DFT results

ordered MnS₀.₅Se₀.₅ [P3m1]
functional: DFT (PBEsol)
remark: not the ground state
average vF: 1.762 10⁵ m/s
highest spin moment of any atom: 4.216 Bohr magnetons

CrReCo₂P₂ [Pmn2₁]
functional: DFT-LDA
remark: doubtful: it includes the strain energy of another functional's geometry
enthalpy of formation: -0.54 eV/atom

Ba₂LaTaO₆ [R-3], +2% (0001) biaxial strain
functional: DFT (PBEsol)
average volume per atom: 16.3 A^3/atom

FeSi [P2₁3], at the lattice parameters of RuSi
functional: SevenNet-l3i5 (machine-learned potential)
longitudinal sound velocity vl (polycrystalline): 4.175 km/s
shear sound speed (polycrystalline): 2.834 km/s
elastic Debye temperature θD: 387.4 K
experimental value: unstrained FeSi (P213): Debye temperature = 515 K (calorimetric)

ordered GaSe₀.₈₇₅S₀.₁₂₅ [P3m1], -1.2% (0001) biaxial strain
functional: PBE+D3
mh* (harmonic average over directions): 0.274 m0

Li₂NaAs [Fm-3m]
functional: DFT-LDA
enthalpy of formation: -0.65 eV/atom

hexagonal close-packed Ni
functional: DFT (r2SCAN)
near-Fermi-level density of states (DOS, window half-width ≈ 0.2 eV): 1.508 states/eV per atom
average vF: 2.586 10⁵ m/s
electron spin polarization in an energy window around EF: -80.61 %
arithmetic mean of the Voigt and Reuss shear moduli: 87.84 GPa
E_VRH: 231.3 GPa
highest spin moment of any atom: 0.696 Bohr magnetons
experimental value: Ni (Fm-3m): ordered moment = 0.62 μB (for Ni, neutron scattering); Ni (fcc, Fm-3m): shear modulus = 78 GPa, Young's modulus = 205 GPa (288 K)

Cd₂Zn₃S₃Se₂ [R3m], +0.8% (0001) biaxial strain
functional: WC
electron band mass: 0.13 m0

ordered ZnSe₀.₅Te₀.₅ [P-6m2]
functional: DFT (r2SCAN)
near-Fermi-level density of states (DOS, window half-width ≈ 0.2 eV): 0.187 states/eV per atom
average vF: 4.785 10⁵ m/s

Fe₄CoPt₃ [I4/mmm], +1.2% (001) biaxial strain
functional: DFT-LDA
near-Fermi-level density of states (DOS, window half-width ≈ 0.2 eV): 0.920 states/eV per atom
electron spin polarization in an energy window around EF: -49.26 %
highest spin moment of any atom: 2.770 Bohr magnetons

AlBN₂ [P3m1], at a pressure of 10 GPa
functional: DFT-LDA
mh* (harmonic average over directions): 0.955 m0

3R-MoSSe [R3m], at a pressure of 4 GPa
functional: DFT-LDA
average volume per atom: 17.0 A^3/atom

ordered Ge₀.₂Si₀.₈C [R3m]
functional: rev-vdW-DF2
enthalpy of formation: 0.49 eV/atom

Ta₂Nb₄C₃ [C2/m], ordering with C2/m symmetry, 39% of pairs unlike
functional: WC
calculated bandgap energy: 0.00 eV

Sc₂InN₃ [P-3m1]
functional: SevenNet-l3i5 (machine-learned potential)
arithmetic mean of the Voigt and Reuss shear moduli: 98.78 GPa
E_VRH: 250.4 GPa
elastic stiffness constant C11: 336.1 GPa
elastic stiffness constant C12: 115.3 GPa
elastic stiffness constant C13: 99.95 GPa
elastic stiffness constant C33: 316.4 GPa

WMo₃S₄Se₄ [Pm]
functional: revTPSS
calculated min. direct gap: 1.174 eV